Simulation summary

orthorhombic Cs3Cu2Cl7 [#68] by HSE06 → calculated bandgap 2.60 eV
triclinic Mn8O10Cl3 [#1] by r2SCAN+U → E_hull 0.0 meV per atom, ρ 4.13 g/cm3
monoclinic InSbO4 [#14] by r2SCAN → second-order elastic constant C44 128 GPa, second-order elastic constant C55 92.9 GPa, second-order elastic constant C66 152 GPa, second-order elastic constant C15 43.6 GPa, second-order elastic constant C25 -9.0 GPa, second-order elastic constant C35 37.4 GPa
tetragonal ZnZr8N4 [#87] by r2SCAN → absolute value of the nuclear quadrupole coupling constant of nitrogen 0.267 MHz, highest NQR transition frequency for N 0.229 MHz
YCo12 [I4/mmm] by r2SCAN → electronic DOS at the Fermi energy 0.79 per eV per atom
orthorhombic Ba3Zn11 [#71] by r2SCAN → formation energy from the elements -0.16 eV atom⁻¹
rhombohedral YAlCO [#166] by r2SCAN → V/N 13.4 A^3/atom
Ni5GeB [P4/mmm] by r2SCAN → Vzz(Ge) -0.14 ×10²¹ V/m², ηQ(Ge) 0.00, absolute value of the nuclear quadrupole coupling constant of germanium 0.664 MHz, highest NQR transition frequency for Ge 0.111 MHz, Vzz(B) 0.23 ×10²¹ V/m², ηQ(B) 0.00
monoclinic RbPtPb [#12] by r2SCAN → width of the hyperbolic frequency range 1.47 eV, mean interband ε″ (800–2500 nm) 20
tetragonal Mg6ZnIn2 [#136] by r2SCAN → Mg–Zn nearest-neighbor distance 2.90 angstrom, Mg–In nearest-neighbor distance 3.04 angstrom
cubic Zr32C31 [#221] by r2SCAN → bulk modulus B0 224 GPa
trigonal BaCa2Se3 [#164] by r2SCAN+rVV10 → mean Bader charge on barium atoms 1.40 e, mean Bader charge on calcium atoms 1.51 e, mean Bader charge on selenium atoms -1.48 e
D03 Fe3Ge by r2SCAN → V/N 11.9 A^3/atom; vs experiment: Fe3Ge (P63/mmc): volume 12.21 Å³/atom (diffraction)
tetragonal La2NiPdN [#123] by r2SCAN → bulk modulus B0 104 GPa
orthorhombic LaCoCuAl5 [#44] by r2SCAN → unscreened plasma energy of the conduction electrons 4.41 eV, smallest principal Drude plasma energy ħω_p 3.98 eV, first (lowest) plasmon energy 14.65 eV, opaque-surface solar absorptance α_sol 42 %, light transmittance τv of a 10 nm layer 17 %, width of the hyperbolic frequency range 0.00 eV
cubic TiMnRuGa [#216], 99Ru Mössbauer effect by r2SCAN → ηQ(Ru) 0.00